Calculated properties

According to PBEsol, Cd3STe2 [Imm2] has a volume of 31 Å³ per atom.
According to HSE06, CeNi2Al3 [P6/mmm] (remark: doubtful: it includes the strain energy of another functional's geometry) has a formation energy of -0.7 eV per atom.
According to HSE06+D3(BJ), Zr3Pt2S7Se3 [P3m1] has a calculated smallest direct gap of 1.333 eV.
At the PBEsol+DMFT level, Pt2PdFe9 [P4/mmm] shows a largest lasting moment of a d shell in the paramagnet of 2.121 μB and a largest instantaneous moment of a d shell of 2.545 μB.
According to r2SCAN, SrPtAl2 [P2_1/m] (fixed SrFeAl2 cell) has a bulk modulus of 65 GPa.
According to HSE06, In2Sb4N3P3 [P3m1] has a calculated band gap of 0.0 eV.
At the HSE06 level, Pb2SnSiSb4 [I-4] shows a formation energy of 0.2 eV per atom.
At the HSE06 level, magnesium molybdate [C2/c] shows a calculated smallest direct gap of 4.153 eV. Experimentally, MgMoO4 (C2/m) has an optical gap of 4.97 eV (the energy at which the edge's Urbach tails converge, from 100 to 500 K, by optical absorption, on a single crystal).
At the PBEsol level, La4SbP2Se [P2/m] shows a formation energy of -1.6 eV per atom.
According to r2SCAN+D3(BJ), C4H3N3 [Pc] (+1.5% [001] uniaxial strain) (remark: doubtful) has a hole mass (harmonic mean over directions) of 5.421 m_e.
At the PET-OMat-S (machine-learned potential) level, IrNiCu5 [Cm] shows a lowest optical phonon at the zone centre (negative if imaginary) of 83.83 cm⁻¹.
At the rev-vdW-DF2 level, SnPt2S2Se4 [P3m1] shows a formation energy of -0.4 eV per atom.
According to PBEsol, Hf4GaGeC2 [P-6m2] has a volume of 16 Å³ per atom.
According to HSE12s, ZnAl2B6 [P6_3/mmc] (remark: doubtful: it includes the strain energy of another functional's geometry) has an energy relative to the P6/mmm order with 50% unlike pairs of 5.762 meV/atom.
At the HSE06+D3 level, C2H5O3Re [P2_1/c] (4.5 GPa) shows a longest distance from O to its first shell of neighbours of 1.703 Å and a change in volume of -19.57 %.
According to r2SCAN, Pt2NiCo3 [C2/m] has a volume of 13 Å³ per atom.